Formula  Space group  Case  expt.  Method  Result
Ge<sub>5</sub>Si  #4  Mn<sub>Si</sub> center, substitution level 1/4  -  PBEsol  cell length a 5.649 Å; cell parameter along the b axis 5.681 Å; unit cell dimension c 8.851 Å; average nearest-neighbor distance at the 4-coordinate dopant site 2.394 Å; ΔV/V (per-atom volumes) 0.275 %
L12 HfRh<sub>3</sub>  -  -  a = 3.911 Å (diffraction)  PBE  cell length a 3.940 Å; crystallographic density D<sub>x</sub> 13.23 g/cm³; avg. NN distance r<sub>NN</sub> 2.786 Å; separation of the closest pair of atoms 2.786 Å
tetragonal Cl3 Mg2 P1 Sn1  P4/mmm  S_P defect, site fraction 1/4  -  LDA  cell length a 5.348 Å; unit cell dimension c 5.449 Å; average nearest-neighbor distance at the 6-coordinate dopant site 2.740 Å; ΔV/V (per-atom volumes) 1.357 %
Ga<sub>2</sub>AlSb<sub>3</sub>  #6  -  -  r2SCAN  cell length a 7.538 Å; cell parameter along the b axis 4.352 Å; unit cell dimension c 10.64 Å
WSiGe  #65  Sn<sub>Ge</sub> center, 8.33% Sn substitution  -  LDA  cell length a 4.599 Å; cell parameter along the b axis 7.992 Å; unit cell dimension c 4.592 Å; average nearest-neighbor distance at the 10-coordinate dopant site 2.713 Å; ΔV/V (per-atom volumes) 1.330 %
Nb<sub>5</sub>Te<sub>4</sub>  #87  -  a = 10.231, c = 3.719 Å (Ti5Te4 type)  PBEsol  cell length a 10.27 Å; unit cell dimension c 3.626 Å; crystallographic density D<sub>x</sub> 8.465 g/cm³; avg. NN distance r<sub>NN</sub> 2.776 Å; separation of the closest pair of atoms 2.756 Å
InGa<sub>2</sub>AlO<sub>6</sub>  #146  Cd<sub>Al</sub> center, substitution level 1/4  -  r2SCAN  cell length a 5.129 Å; unit cell dimension c 13.71 Å; average nearest-neighbor distance at the 6-coordinate dopant site 2.202 Å; ΔV/V (per-atom volumes) 2.812 %
MgSn<sub>2</sub>O<sub>3</sub>  #11  -  -  PBE+D3(BJ)  cell length a 4.238 Å; cell parameter along the b axis 4.000 Å; unit cell dimension c 10.70 Å
YCI  -  sheet  -  PBEsol  cell length a 3.835 Å; cell parameter along the b axis 7.174 Å; thickness between the outermost atoms 6.908 Å
ordered PtS<sub>0.5</sub>Se<sub>1.5</sub>  #6  Cr<sub>Pt</sub> center (next to 2 S and 4 Se), substitution level 1/8  -  rev-vdW-DF2  cell length a 5.013 Å; cell parameter along the b axis 3.713 Å; unit cell dimension c 6.426 Å; average nearest-neighbor distance at the 6-coordinate dopant site 2.475 Å; ΔV/V (per-atom volumes) -0.230 %
Nb<sub>4</sub>PBr  #99  -  -  PBE  cell length a 3.375 Å; unit cell dimension c 10.71 Å; crystallographic density D<sub>x</sub> 6.568 g/cm³; avg. NN distance r<sub>NN</sub> 2.717 Å; separation of the closest pair of atoms 2.545 Å
GaSe  -  sheet  -  PBE  cell length a 3.819 Å; thickness between the outermost atoms 4.837 Å
Sr<sub>2</sub>MgB<sub>2</sub>O<sub>6</sub>  #12  -  a = 9.046, b = 5.158, c = 6.103 Å (single crystal, 113 K, single-crystal X-ray diffraction, on the paper's own axes)  PBEsol  cell length a 9.013 Å; cell parameter along the b axis 5.135 Å; unit cell dimension c 6.072 Å; crystallographic density D<sub>x</sub> 4.278 g/cm³; avg. NN distance r<sub>NN</sub> 1.660 Å; lattice angle β of the conventional cell 118.8 °
CoWP  #62  Zn<sub>Co</sub> center, substitution level 1/8  -  PBE  cell length a 5.780 Å; cell parameter along the b axis 3.769 Å; unit cell dimension c 6.834 Å; average nearest-neighbor distance at the 4-coordinate dopant site 2.403 Å; ΔV/V (per-atom volumes) 1.592 %
δ-HfN  -  P<sub>N</sub> center, substitution level 1/16  -  PBE  cell length a 4.593 Å; average nearest-neighbor distance at the 6-coordinate dopant site 2.429 Å; ΔV/V (per-atom volumes) 3.386 %
HfMoSi<sub>2</sub>C<sub>4</sub>  #156  Fe<sub>Mo</sub> center, substitution level 1/4  -  PBE  cell length a 3.234 Å; unit cell dimension c 10.82 Å; average nearest-neighbor distance at the 4-coordinate dopant site 1.859 Å; ΔV/V (per-atom volumes) -1.842 %
Ga3Te2Se  Cm  As substituting for Te (site 1 of 4), 25% As  -  PBE+D3(BJ)  cell length a 16.31 Å; cell parameter along the b axis 4.003 Å; unit cell dimension c 9.967 Å; average nearest-neighbor distance at the 3-coordinate dopant site 2.475 Å; ΔV/V (per-atom volumes) -5.620 %
shandite-type Ni<sub>3</sub>Sn<sub>2</sub>S<sub>2</sub>  -  Ti<sub>Sn</sub> center (8-fold site), substitution level 1/8  -  PBEsol  cell length a 5.422 Å; unit cell dimension c 12.77 Å; average nearest-neighbor distance at the 8-coordinate dopant site 2.674 Å; ΔV/V (per-atom volumes) -2.046 %
Te  #221  -  -  PBEsol  cell length a 3.150 Å
Ti<sub>2</sub>AgCu  #99  Sc<sub>Ti</sub> center (next to 2 Ag, 4 Cu and 8 Ti), substitution level 1/16  -  PBEsol  cell length a 3.166 Å; unit cell dimension c 6.093 Å; average nearest-neighbor distance at the 14-coordinate dopant site 2.914 Å; ΔV/V (per-atom volumes) 1.061 %
ordered WS<sub>0.25</sub>Se<sub>1.75</sub>  #156  -  -  PBE+D3(BJ)  cell length a 3.264 Å; unit cell dimension c 25.41 Å
ordered Sc<sub>0.5</sub>Ga<sub>0.5</sub>N  #74  -  -  r2SCAN  cell length a 6.237 Å; cell parameter along the b axis 8.729 Å; unit cell dimension c 6.184 Å
Ti3MoCN  Imm2, orthorhombic  -  -  PBEsol  cell length a 4.132 Å; cell parameter along the b axis 4.212 Å; unit cell dimension c 8.633 Å; crystallographic density D<sub>x</sub> 5.870 g/cm³; avg. NN distance r<sub>NN</sub> 2.025 Å; separation of the closest pair of atoms 2.013 Å
orthorhombic molybdenum rhenium selenide Mo3ReSe8  Pmm2  In_Mo defect (site 1 of 3), site fraction 1/6  -  PBE+D3(BJ)  cell length a 3.362 Å; cell parameter along the b axis 12.41 Å; unit cell dimension c 5.774 Å; average nearest-neighbor distance at the 6-coordinate dopant site 2.677 Å; ΔV/V (per-atom volumes) 2.388 %